Measurements on LaAg (Pm-3m) find a volume of 26.58 Å³/atom (diffraction). vdW-DF3-opt2 predicts that CsCl-type LaAg has an atomic volume of 27.0 Å^3/atom.
When BaMnO3 (P63/mmc) is measured, the volume is 13.03 Å³/atom (diffraction). rev-vdW-DF2 predicts that barium manganese trioxide [#186] has an atomic volume of 13.4 Å^3/atom.
Experimentally, TiO2 (P42/mnm) has a volume of 10.40 Å³/atom (diffraction). revPBE+D3 gives rutile TiO2 [P42/mnm] an atomic volume of 10.4 Å^3/atom.
Measurements on CdTeO3 (Pnma) find a volume of 14.95 Å³/atom (293 K, diffraction). PBE predicts that beta-cadmium tellurite has an atomic volume of 15.8 Å^3/atom.
In the lab, Zr (P63/mmc) shows a volume of 23.28 Å³/atom (diffraction). RPBE predicts that hexagonal close-packed zirconium has an atomic volume of 24.0 Å^3/atom.
LDA gives L21 Pd$_{2}$TiIn an atomic volume of 15.6 Å^3/atom.
LDA gives Hg$_{3}$AsS$_{4}$Cl [#186] an atomic volume of 22.6 Å^3/atom.
Measurements on BaSi2O5 (Pnma) find a volume of 15.05 Å³/atom (diffraction). revPBE predicts that barium disilicate [#62] has an atomic volume of 16.1 Å^3/atom.
Experimentally, Bi3(TeO6)(BO3) (P63) has a volume of 13.97 Å³/atom (293 K, diffraction). BEEF-vdW gives Bi3(TeO6)(BO3) [P63] an atomic volume of 14.8 Å^3/atom.
Measurements on K2S (Fm-3m) find a volume of 33.65 Å³/atom (diffraction). PBE0 gives dipotassium monosulfide [#225] an atomic volume of 33.9 Å^3/atom.
Measurements on NbS2Cl2 (C2/m) find a volume of 21.75 Å³/atom (diffraction). BLYP predicts that NbS$_{2}$Cl$_{2}$ [#12] (remark: it relaxed far from the starting structure) has an atomic volume of 43.7 Å^3/atom.
PBEsol predicts that L10 titanium monoaluminide has an atomic volume of 15.8 Å^3/atom.
r2SCAN gives EuCdGeSe$_{4}$ [#40] an atomic volume of 27.5 Å^3/atom.
Experimentally, RbClO3 (R3m) has a volume of 17.51 Å³/atom (diffraction). HSEsol gives rubidium chlorate [#160] an atomic volume of 17.1 Å^3/atom.
When LaIr2 (Fd-3m) is measured, the volume is 18.92 Å³/atom (diffraction). RPBE gives LaIr$_{2}$ [#227] an atomic volume of 19.6 Å^3/atom.
Experimentally, Ni4B3 (Pnma) has a volume of 8.36 Å³/atom (diffraction). HSEsol gives o-Ni$_{4}$B$_{3}$ an atomic volume of 8.0 Å^3/atom.